DFT results

compound & symmetry & system & theory & remark & result & expt. \\
\hline
GdIn6GaSe20 & P1 & - & r²SCAN+rVV10 & - & V/N 28.3 Å^3/atom & - \\
Pd$_{2}$RuCo$_{3}$ & No. 123 & - & r²SCAN & - & density 10.46 g/cm³; decomposition energy ΔE$_{d}$ (compound minus competing phases) 139 meV per atom; cohesive energy (E$_{coh}$) 4.65 eV atom⁻¹; total DOS at the Fermi energy 0.81 per eV per atom & - \\
sodium bismuthate & No. 167 & - & r²SCAN & - & V/N 14.6 Å^3/atom & NaBiO3 (R-3): volume = 14.31 Å³/atom (diffraction) \\
TaCu$_{16}$La$_{7}$O$_{32}$ & No. 3 & - & r²SCAN+U & the magnetic order is undecided & maximum local magnetic moment 0.62 μB; saturation magnetization 0.18 T; Fermi-level spin polarization magnitude 100 %; energy of the lowest non-ferromagnetic order relative to the ferromagnetic state 2 meV per magnetic atom & - \\
Al$_{2}$Zn$_{4}$AgLiO$_{8}$ & No. 4 & - & r²SCAN & - & E$_{f}$ -2.06 eV atom⁻¹ & - \\
OsCa$_{2}$O$_{6}$ & No. 136 & - & HSE & - & calculated lowest direct bandgap 2.02 eV & - \\
IrRh$_{5}$Se$_{8}$ & No. 10 & - & r²SCAN & - & bulk modulus B$_{0}$ 135 GPa & - \\
Ga$_{2}$Tl$_{2}$Ti$_{7}$B$_{8}$ & No. 31 & - & r²SCAN & - & net magnetic moment μ 0.00 Bohr magnetons per atom & - \\
Sr3PtHf2O9 & Cmcm & - & r²SCAN & - & bulk modulus B$_{0}$ 149 GPa & - \\
AlPd$_{5}$Na$_{2}$I$_{2}$Cl$_{2}$ & No. 139 & - & r²SCAN+rVV10 & - & V/N 21.9 Å^3/atom & - \\
ZnAl2SnAs4 & I-4 & interstitial H & the study of a defect (r²SCAN+rVV10, against HSE06's band edges) & - & E$_{form}$ (mid-gap Fermi level, growth conditions favoring the defect) 1.72 eV & - \\
MnSbSiO$_{8}$ & No. 20 & - & r²SCAN+rVV10 & - & density 3.34 g/cm³; decomposition energy ΔE$_{d}$ (compound minus competing phases) 196 meV per atom; cohesive energy (E$_{coh}$) 4.77 eV atom⁻¹ & - \\
VSb$_{3}$O$_{22}$S$_{4}$ & No. 1 & - & r²SCAN+rVV10 & - & V/N 12.0 Å^3/atom & - \\
Ti6C5Sb & P63/mmc & - & r²SCAN & - & E$_{f}$ -0.91 eV atom⁻¹ & - \\
Mg$_{4}$BaSi$_{2}$ & No. 136 & - & r²SCAN & - & density 2.90 g/cm³; decomposition energy ΔE$_{d}$ (compound minus competing phases) 54 meV per atom; cohesive energy (E$_{coh}$) 2.85 eV atom⁻¹; total DOS at the Fermi energy 0.35 per eV per atom & - \\
Ir$_{2}$HgSe$_{4}$ & No. 10 & - & r²SCAN & - & density 8.69 g/cm³; decomposition energy ΔE$_{d}$ (compound minus competing phases) 101 meV per atom; cohesive energy (E$_{coh}$) 3.81 eV atom⁻¹ & - \\
raspite-type lead tungstate & - & - & r²SCAN & - & bulk modulus B$_{0}$ 59 GPa & PbWO4 (I41/a): bulk modulus = 66 GPa (powder, equation of state fitted to measured pressure-volume data) \\
NbAlO$_{3}$(112) slab & No. 8 & - & r²SCAN & may be polar & surface energy σ 1.81 J m⁻² & - \\
Sn$_{4}$MnCd$_{3}$Ag$_{8}$Te$_{12}$S$_{4}$ & No. 6 & - & r²SCAN+rVV10 & - & G 13 GPa; E 35 GPa & - \\
Be$_{6}$BN$_{4}$ & No. 156 & - & r²SCAN & - & net magnetic moment μ 0.00 Bohr magnetons per atom & - \\
Hg$_{2}$SO$_{4}$F$_{2}$ & No. 15 & - & HSE06+D3 & - & calculated lowest direct bandgap 2.84 eV; bandgap calculated with spin–orbit coupling (SOC) 2.65 eV; density 8.08 g/cm³; decomposition energy ΔE$_{d}$ (compound minus competing phases) -1 meV per atom & - \\
Ba2BiScO6 & Fm-3m & - & r²SCAN+rVV10 & - & density 7.10 g/cm³; decomposition energy ΔE$_{d}$ (compound minus competing phases) -111 meV per atom; cohesive energy (E$_{coh}$) 5.56 eV atom⁻¹ & - \\
Mo$_{2}$Nb$_{3}$KO$_{14}$(0001) slab & No. 166 & slab: large & the study of adsorption in HSE06+D4 (starting from r²SCAN's structures) & - & energy of adsorption of OH from the D4-corrected HSE06 hybrid functional 2.45 eV & - \\
Zr$_{3}$Sc$_{2}$S$_{9}$ & No. 12 & - & r²SCAN & - & density 3.35 g/cm³; decomposition energy ΔE$_{d}$ (compound minus competing phases) 11 meV per atom; cohesive energy (E$_{coh}$) 5.62 eV atom⁻¹ & - \\
Bi$_{2}$Ta$_{4}$Hf$_{2}$Na & No. 47 & - & r²SCAN & - & E$_{f}$ 0.00 eV atom⁻¹ & - \\
selenium dioxide & No. 87 & - & r²SCAN & - & clamped-ion permittivity ε$_{∞}$ computed with the r2SCAN functional 2.04 & - \\
VAuO$_{3}$ & No. 52 & - & r²SCAN+U & - & calculated energy gap 0.46 eV & - \\
Cu2S & Cmcm & element: Cu, temperature: 600, vacancies: 0 & PET-MAD, by classical dynamics & - & log10 of the Cu tracer diffusivity D* (or its upper limit) from 600 K MD simulations of the pristine crystal with a universal ML force field -4.98 cm²/s; E$_{a}$ for Cu diffusion (perfect crystal, uMLIP-MD) 0.19 eV & - \\
In$_{4}$Sr$_{7}$BaO$_{12}$Cl$_{4}$ & No. 8 & - & HSE & - & bandgap calculated with spin–orbit coupling (SOC) 3.66 eV & - \\
ZnCsAsO$_{4}$ & No. 14 & - & r²SCAN & - & V/N 17.9 Å^3/atom & - \\
AlBaLiAs$_{2}$ & No. 70 & - & HSE & - & calculated energy gap 1.18 eV & - \\
Nb$_{3}$Li$_{2}$O$_{6}$H & No. 187 & - & HSE & - & calculated energy gap 2.26 eV & - \\